{"formula": "Ru2CuIr2Co2", "sg": "Pm, monoclinic", "xc": "r2SCAN meta-GGA", "V/N [Å³/atom]": 13.0}
{"formula": "full-Heusler Fe2MnSi", "xc": "DFT-LDA", "heat of formation [eV/atom]": -0.41}
{"formula": "MgSn2O3", "sg": "Pmn21, orthorhombic", "case": "+2% biaxial strain in the (001) plane", "xc": "r2SCANh", "calculated Eg^dir [eV]": 2.382, "median ħω of optical transitions [eV]": 5.158}
{"formula": "C6H11F6N2P", "sg": "P21/c", "xc": "HSE06+D3(BJ)", "me* [m_0]": 3.37}
{"formula": "SnZnCu2S4", "sg": "I-4, tetragonal", "case": "+2.4% biaxial strain in the (110) plane, other dimensions held", "xc": "BEEF-vdW", "strain energy per atom [meV per atom]": 10.11, "half-trace of the in-plane stress tensor (compression negative) [GPa]": 3.181}
{"formula": "ScNaSnS4", "sg": "Imma", "xc": "r2SCAN+D3(BJ)-ATM", "hole effective mass mh* harmonically averaged over directions [m_0]": 1.053}
{"formula": "NpNa5O6", "sg": "C2/m, monoclinic", "xc": "r2SCAN+D3(BJ)+SOC", "V/N [Å³/atom]": 12.5, "expt.": "volume = 13.07 Å³/atom (298 K, diffraction)"}
{"formula": "LaNiRuSn2", "sg": "P4/nmm", "xc": "r2SCAN meta-GGA", "heat of formation [eV/atom]": -0.54}
{"formula": "FeZr2Hf4As2", "sg": "Amm2, orthorhombic", "case": "-1% uniaxial strain along [010]", "xc": "HSE12", "density of states within about 0.2 eV of the Fermi energy [states/eV per atom]": 0.405, "strain energy per atom [meV per atom]": 1.153, "tension-positive uniaxial stress [GPa]": -2.026}
{"formula": "Al2Sc2YN5", "sg": "R3m, rhombohedral", "xc": "r2SCAN meta-GGA", "density [g/cm^3]": 4.660, "average nearest-neighbor distance ⟨dNN⟩ [Å]": 2.188, "length of lattice vector a [Å]": 3.126, "cell length c [Å]": 38.26, "mean distance d_avg of the 6 nearest atoms from the Al site [Å]": 2.131}
{"formula": "Cu4Si", "sg": "I4/m, tetragonal", "case": "-1% uniaxial strain along [110]", "xc": "OFR2", "density of states within about 0.2 eV of the Fermi energy [states/eV per atom]": 0.262}
{"formula": "WTe2F", "sg": "R-3m", "xc": "PET-OMat-S (machine-learned potential)", "V/N [Å³/atom]": 23.0}
{"formula": "Pt7Ge2Si2", "sg": "P3m1, trigonal", "xc": "DFT (PBEsol)", "calculated Eg [eV]": 0.00}
{"formula": "V2Cr3Fe", "sg": "R-3m", "xc": "DFT (PBEsol)", "density of states within about 0.2 eV of the Fermi energy [states/eV per atom]": 1.624}
{"formula": "Hf2WSe3Te3", "sg": "Cm, monoclinic", "case": "at 4 GPa", "xc": "HISS", "density of states within about 0.2 eV of the Fermi energy [states/eV per atom]": 0.321}
{"formula": "ScSb3Se4Te2", "sg": "Cm, monoclinic", "case": "-3% uniaxial strain along [010], other dimensions held", "xc": "HSE06+D3", "calculated Eg [eV]": 0.86}
{"formula": "GaCuPd4", "sg": "C2/m, monoclinic", "xc": "DFT (PBEsol)", "V/N [Å³/atom]": 13.9}
{"formula": "C4H16Cl6N2Pt", "sg": "Immm, orthorhombic", "case": "-0.8% uniaxial strain along [100]", "xc": "B3LYP", "calculated Eg [eV]": 3.93}
{"formula": "MoWCoNi2Si4", "sg": "C2", "case": "C2 order with 100% unlike pairs", "xc": "HSE06 hybrid DFT", "remark": "doubtful: it includes the strain energy of another functional's geometry", "E − E(Cm ordering) [meV per atom]": -2.092}
{"formula": "Sn2PbCaTe4", "sg": "Imma, orthorhombic", "case": "Imma order with 62% unlike pairs", "xc": "mBEEF", "remark": "doubtful: it includes the strain energy of another functional's geometry", "heat of formation [eV/atom]": -0.65}
{"formula": "SnHf2C MAX phase", "sg": "P63/mmc, hexagonal", "xc": "DFT (PBEsol)", "V/N [Å³/atom]": 16.9}
{"formula": "ordered Mo0.375W0.625", "sg": "Im-3m, cubic", "xc": "r2SCAN+D3(BJ)-ATM", "V/N [Å³/atom]": 15.7}
{"formula": "Ni2PtFe3", "sg": "Cmmm, orthorhombic", "xc": "DFT (PBEsol)", "length of lattice vector a [Å]": 3.606, "length of lattice vector b [Å]": 10.70, "cell length c [Å]": 3.634, "density [g/cm^3]": 11.36, "average nearest-neighbor distance ⟨dNN⟩ [Å]": 2.497}
{"formula": "ZrHf4C4", "sg": "I4/m, tetragonal", "xc": "N12", "V/N [Å³/atom]": 13.4}